According to HSE06, monoclinic Cs1 Ga1 Se2 [C2/c, no. 15] has a theoretical smallest direct gap of 3.487 eV.
According to HSE06, a (110) film of Bi3SbS6 (about 8 Å thick (on the ordered crystal's own axes), with O for the outermost S) has a theoretical smallest direct gap of 1.784 eV.
At the HSE06+D3(BJ) level, W3Mo2S6Se4 [Cm] shows a theoretical smallest direct gap of 2.186 eV.
According to HSE06, the (010) surface of CuNbO3 [P-1] (9.0 Å film) has a theoretical smallest direct gap of 2.449 eV. As measured, bulk CuNbO3 (C2/m) has a smallest direct gap of 2.09 eV (powder, diffuse reflectance).
According to HSE06, the (110) surface plane of tetragonal ordered MgSe0.5Te0.5 [P4/mmm, no. 123] (17.1 Å slab) has a theoretical smallest direct gap of 1.736 eV.
At the HSE06 level, the (010) surface plane of orthorhombic Cu2 Ge1 S2 Se1 [Imm2, no. 44] (22.4 Å slab) shows a theoretical smallest direct gap of 0.768 eV.
According to HSE06, the (110) surface plane of tetragonal Pb3 S2 Se2 Sn1 [P4/mmm, no. 123] (14.9 Å slab) has a theoretical smallest direct gap of 0.734 eV.
At the HSE06 level, the (110) surface plane of monoclinic Be1 Cl3 Tl1 [C2/m, no. 12] (13.5 Å slab) shows a theoretical smallest direct gap of 5.493 eV.
At the LDA level, the (10-10) surface plane of hexagonal Pb1 Se1 [P63/mmc, no. 194] (10.9 Å slab) (remark: doubtful: the gap is so narrow that the bands may be crossed or inverted) shows a theoretical smallest direct gap of 0.108 eV. As measured, bulk Pb1 Se1 (rocksalt, Fm-3m) has a smallest direct gap of 0.29 eV (300 K, direct).
At the HSEsol level, monoclinic Cu1 S1 Sc1 Se1 [C2/m, no. 12] shows a theoretical smallest direct gap of 1.804 eV.
At the HSE06@PBE level, the (010) surface plane of orthorhombic Al1 In2 Sb3 [Imm2, no. 44] (20.3 Å slab) shows a theoretical smallest direct gap of 1.143 eV.
At the LDA level, the (110) surface plane of monoclinic C1 Cl1 O2 Pb1 [C2/m, no. 12] (4.1 Å slab) shows a theoretical smallest direct gap of 3.502 eV.